DFT results

| Crystal | Symmetry | Case | Method | Aqueous decomposition free energy ΔG_pbx at 1.23 V and pH 7 [eV per atom] | Mole fraction of constituent elements other than O and H leached or evolved as gas at 1.23 V, pH 7 [%] | Volume of O-bearing solid corrosion products normalized to the volume of material consumed (pH 7, 1.23 V) |
|---|---|---|---|---|---|---|
| BaLu₂O₄ | Pnma, no. 62 | pH: 7 | a Pourbaix diagram (r2SCAN, with tabulated energies of ions and oxides) | 0.44 | 100 | 0.0 |